Calculated properties

When MgZnSn (F-43m) is calculated with GGA-PBEsol, the DOS near EF (about ±0.2 eV) is 0.236 states/eV per atom, the Fermi velocity averaged over the Fermi surface is 9.061 10⁵ m/s, the Voigt–Reuss–Hill shear modulus is 25.11 GPa, the E_Hill is 65.46 GPa, the c11 is 84.00 GPa and the c12 is 41.15 GPa.

When fluorite-type scandium dihydride (Fm-3m) is calculated with DFT-LDA, the DOS near EF (about ±0.2 eV) is 0.232 states/eV per atom, the Fermi velocity averaged over the Fermi surface is 5.652 10⁵ m/s and the c44 is 85.76 GPa.

When cubic zirconium nitride (under biaxial strain of -2% in the (001) plane) is calculated with r²SCAN, the DOS near EF (about ±0.2 eV) is 0.313 states/eV per atom, the Fermi velocity averaged over the Fermi surface is 10.56 10⁵ m/s, the Drude plasma energy ħω_p averaged over directions is 9.155 eV, the ab-plane unscreened plasma frequency is 9.259 eV, the intraband plasma energy for polarisation parallel to the c axis is 8.942 eV and the direction-averaged ρλ is 6.515 10⁻¹⁶ Ω m². Measurements on ZrN (Fm-3m) find a plasma energy of 8.08 eV (film, Drude-Lorentz fit to a published dielectric function) and a plasma energy of 7.66 eV (film, 295 K, Drude-Lorentz fit to published optical spectra).

When NaZnGe (P4/nmm) (with the lattice vectors of NaAlGe) is calculated with optB88-vdW, the DOS near EF (about ±0.2 eV) is 0.406 states/eV per atom.

We ran rSCAN on MoSi2-type HfPd2 and found that its DOS near EF (about ±0.2 eV) is 0.577 states/eV per atom and its Fermi velocity averaged over the Fermi surface is 4.464 10⁵ m/s.

When hcp Sc (P63/mmc) is calculated with GGA-PBEsol, the DOS near EF (about ±0.2 eV) is 1.913 states/eV per atom, the Fermi velocity averaged over the Fermi surface is 2.451 10⁵ m/s, the Voigt–Reuss–Hill shear modulus is 34.38 GPa, the E_Hill is 86.00 GPa, the c11 is 106.9 GPa and the c12 is 39.10 GPa. Experimentally, Sc (P63/mmc) has a shear modulus of 29.1 GPa (CRC handbook value), a Young's modulus of 74.4 GPa (α, 300 K), a C11 of 99.3 GPa (295 K, measured values compiled by Hearmon) and a C12 of 45.7 GPa (hcp, single crystal, 298 K).

We ran DFT-LDA on CsCl-type AgCd ([111] axis strained uniaxially by +1.2%) and found that its DOS near EF (about ±0.2 eV) is 0.251 states/eV per atom, its Fermi velocity averaged over the Fermi surface is 15.56 10⁵ m/s, its Drude plasma energy ħω_p averaged over directions is 9.497 eV, its ab-plane unscreened plasma frequency is 9.467 eV, its intraband plasma energy for polarisation parallel to the c axis is 9.558 eV and its direction-averaged ρλ is 8.653 10⁻¹⁶ Ω m².

When W4Nb (R-3m) is calculated with WC, the DOS near EF (about ±0.2 eV) is 0.393 states/eV per atom.

We ran GGA-PBE on TiNbMoAl (F-43m) (with the lattice vectors of TiNbMoRu) (remark: doubtful) and found that its DOS near EF (about ±0.2 eV) is 0.354 states/eV per atom.

We ran GGA-PBE on hexagonal nickel(II) sulfide and found that its DOS near EF (about ±0.2 eV) is 0.668 states/eV per atom, its Fermi velocity averaged over the Fermi surface is 3.554 10⁵ m/s, its Drude plasma energy ħω_p averaged over directions is 4.448 eV, its ab-plane unscreened plasma frequency is 3.823 eV, its intraband plasma energy for polarisation parallel to the c axis is 5.489 eV and its direction-averaged ρλ is 11.30 10⁻¹⁶ Ω m².

We ran PW91 on hexagonal close-packed yttrium (under 2 GPa pressure) and found that its DOS near EF (about ±0.2 eV) is 1.911 states/eV per atom and its Fermi velocity averaged over the Fermi surface is 2.595 10⁵ m/s.

We ran GGA-PBE on LaVBN (P4/nmm) and found that its DOS near EF (about ±0.2 eV) is 0.703 states/eV per atom, its spin polarisation near the Fermi level is -37.42 % and its maximum local spin moment is 0.374 μB.

When TaVN2 (Pmm2) (with the lattice vectors of TaNbN2) is calculated with r²SCAN, the DOS near EF (about ±0.2 eV) is 0.072 states/eV per atom.

We ran DFT-LDA on TaWNbRu (F-43m) and found that its DOS near EF (about ±0.2 eV) is 0.520 states/eV per atom and its Fermi velocity averaged over the Fermi surface is 3.323 10⁵ m/s.

We ran GGA-PBEsol on NiCuIn (I4mm) and found that its DOS near EF (about ±0.2 eV) is 0.482 states/eV per atom, its Fermi velocity averaged over the Fermi surface is 6.913 10⁵ m/s, its Voigt–Reuss–Hill shear modulus is 27.91 GPa, its E_Hill is 78.54 GPa, its c11 is 145.4 GPa and its c12 is 142.3 GPa.

When Cr3Si-type trimolybdenum silicide is calculated with PW91 (remark: doubtful), the DOS near EF (about ±0.2 eV) is 0.493 states/eV per atom.